compound, symmetry, case, expt., method, remark, result
Y2LuRu2In, I4/mmm, -, -, DFT-r2SCAN, -, volume 21.4 Å³/atom
tetragonal Hf₃Se₂ (hafnium selenide), "I4/mmm, #139", -, -, r2SCAN+D3(BJ), -, lowest optical phonon at the zone centre (negative if imaginary) 73.57 cm⁻¹
Cs2MoO2S2, C2/c, -2.4% biaxial strain in the (001) plane, -, mTASK, -, theoretical band gap 3.11 eV
tetragonal NaBr (sodium bromide), "P4₂/mnm, #136", -, NaBr (Fm-3m): band gap = 7.7 eV (single crystal), DFT-r2SCAN, -, theoretical band gap 4.82 eV
Bi2TlO4F, C2/m, -, -, DFT (LDA), -, electron effective mass 0.52 m_e
hexagonal Ta₂TiB₆ (tantalum titanium boride), "P6/mmm, #191", -, -, SevenNet-0 (machine-learned potential), -, elastic constant C44 82.01 GPa; Poisson's ratio (Hill average) 0.357; longitudinal speed of sound in a polycrystal 6.741 km/s; transverse speed of sound in a polycrystal 3.180 km/s; elastic Debye temperature 511.0 K
Zn4NiAu, P4/mmm, -, -, DFT-HSE06, -, volume 14.1 Å³/atom
hexagonal AgAlSe₂ (silver aluminum selenide), "P6₃/mmc, #194", -, "AgAlSe2 (I-42d): band gap = 2.7 eV (powder, diffuse reflectance)", r2SCAN+D3(BJ)-ATM, -, theoretical smallest direct gap 1.487 eV
rhombohedral WSSe, "R3m, #160", -, -, rev-vdW-DF2, -, lowest optical phonon at the zone centre (negative if imaginary) 199.6 cm⁻¹
delafossite PdCoO2, R-3m, +0.75% uniaxial strain along [1-100], "unstrained PdCoO2 (delafossite, R-3m): highest zone-centre phonon = 730 cm⁻¹ (single crystal)", DFT-r2SCAN, without LO-TO splitting, highest zone-center phonon 713 cm-1
tetragonal ZrAgCu intermetallic, "I4mm, #107", -, -, BEEF-vdW, -, elastic constant C13 93.87 GPa; elastic constant C33 145.8 GPa; elastic constant C44 51.23 GPa; Poisson's ratio (Hill average) 0.398
tetragonal MgAl₂Te₄ (magnesium aluminum telluride), "I4̄, #82", -, -, PET-OMat-S (machine-learned potential), -, volume 33.5 Å³/atom
trigonal PtTiS₃Se, "P3m1, #156", -, -, HSE06+D3(BJ), -, magnetic moment 0.05 μB/atom
monoclinic AlAuSeS, "P2, #3", -, -, DFT-r2SCAN, -, formation energy -0.70 eV/atom
Cd2Ge2AsP3, C2, +1% uniaxial strain along [100], -, r2SCAN+rVV10, -, volume 22.9 Å³/atom
triclinic ScPOTeSe₂, "P1, #1", -, -, DFT-HSE06, -, electron effective mass 0.91 m_e